Computed values

tantalum carbide (space group #194), started as NiAs type by PBEsol -> density of states within about 0.2 eV of the Fermi level 0.419 states/eV per atom, mean Fermi velocity 4.734 10⁵ m/s, shear modulus (Hill average) 184.0 GPa, Young's modulus (Hill average) 462.2 GPa, energy relative to the rocksalt structure 364.7 meV/atom, Poisson's ratio (Hill average) 0.256 [experiment: TaC (B1, Fm-3m): shear modulus 220 GPa (300 K); TaC (Fm-3m): Young's modulus 538 GPa (polycrystal, 298 K, C/Ta 0.994, adjusted to zero porosity), Poisson's ratio 0.24 (298 K)]
Ti₈Fe₆IrPt (space group #139), -3% biaxial strain in the (110) plane by PET-MAD-S 1.6 (machine-learned potential) -> energy relative to the unstrained cell 22.07 meV/atom, mean in-plane stress, positive in tension -8.242 GPa
RbKNaP (space group #186) by HSE06 -> lattice constant a 5.251 Å, lattice constant c 10.88 Å, density 2.282 g/cm³, mean distance to the nearest neighbour 3.257 Å
Y₄RuNi₃ (space group #123) by r2SCAN+rVV10 -> density of states within about 0.4 eV of the Fermi level 0.547 states/eV per atom
Bi₂TeI (space group #166) by rev-vdW-DF2 -> volume 37.9 Å³ per atom
PtCo₄Ni₃ (space group #25), +1% biaxial strain in the (010) plane by PBEsol -> density of states within about 0.2 eV of the Fermi level 1.155 states/eV per atom, spin polarisation near the Fermi level -70.49 %, largest spin moment on one atom 1.758 μB, energy relative to the unstrained cell 2.075 meV/atom, mean in-plane stress, positive in tension 2.766 GPa
Zn₃P₂O₈ (space group #2), -0.75% uniaxial strain along [010] by PBEsol -> hole mass (harmonic mean over directions) 1.725 m_e, energy relative to the unstrained cell 0.135 meV/atom, uniaxial stress, positive in tension -0.520 GPa
Ni₃Ga (space group #139) by CHGNet 0.3.0 (machine-learned potential) (remark: doubtful: it relaxed to a cell whose proportions differ from the given one's by over 8%) -> shear modulus (Hill average) 32.28 GPa, Young's modulus (Hill average) 91.18 GPa, elastic constant C11 195.4 GPa, elastic constant C12 161.6 GPa, elastic constant C13 164.3 GPa, elastic constant C33 190.5 GPa
Cs2HfF4Br2 (space group C2/m), +2% biaxial strain in the (001) plane by PBEsol -> volume 28.3 Å³ per atom
MgZn3S3Te (space group P3m1) by HSE06 -> calculated smallest direct gap 1.324 eV
Mg₂ZnGe₂O₇ (space group #113) by PBEsol -> energy of formation -1.85 eV per atom
C₇H₃F₂N (space group #11), at 3 GPa by HSE06+D3(BJ) -> volume 9.8 Å³ per atom [experiment: C7H3F2N (P21/m) at ambient pressure: volume 11.80 Å³/atom (172 K, diffraction)]
Ba2CuAsBi (space group Cmc21) by MACE-MPA-0 (machine-learned potential) -> bulk modulus 30 GPa
PdZrF₆ (space group #148), at 1.5 GPa by LDA (VWN) -> calculated band gap 0.00 eV
Cd₂Hg₂Zn₄SeS₇ (space group #6) by r²SCAN -> lattice constant a 6.932 Å, lattice constant b 4.003 Å, lattice constant c 13.43 Å, density 5.387 g/cm³, mean distance to the nearest neighbour 2.393 Å, β of the conventional cell 99.90 °
Hf4BP3 (space group Pm-3m), at 4.5 GPa by HSE06 -> density of states within about 0.2 eV of the Fermi level 0.220 states/eV per atom
In₄Ga₂N₃As₃ (space group #115) by PET-MAD-S 1.6 (machine-learned potential) -> bulk modulus 91 GPa
Ni₆Ga₂Zn (space group #12) by HSE06 -> calculated band gap 0.00 eV
Cr₄Al₁₁ (space group #2), at 4 GPa by r²SCAN (remark: doubtful: the cells may differ in a second way, such as a distortion that only some of them made, so their differences needn't come from the stated change) -> lattice constant a 4.909 Å, lattice constant b 5.064 Å, lattice constant c 8.822 Å, density 4.028 g/cm³, mean distance to the nearest neighbour 2.481 Å, shortest distance from Cr to its first shell of neighbours 2.421 Å
TiSSe (space group #7) by LAK (remark: doubtful: it includes the strain energy of another functional's geometry) -> energy of formation -1.15 eV per atom
cesium tetrathioarsenate (space group #217) by HSE06 -> calculated band gap 3.37 eV
Mn₅Cr (space group #65) by r²SCAN (remark: doubtful: a missing or small moment may come from starting with too little spin, or none) -> energy of formation 0.49 eV per atom
Co4IrNiAl2 (space group Cmmm) by PBEsol -> volume 11.4 Å³ per atom
YMnC (space group P42/mmc) by r²SCAN (remark: not the ground state) -> bulk modulus 111 GPa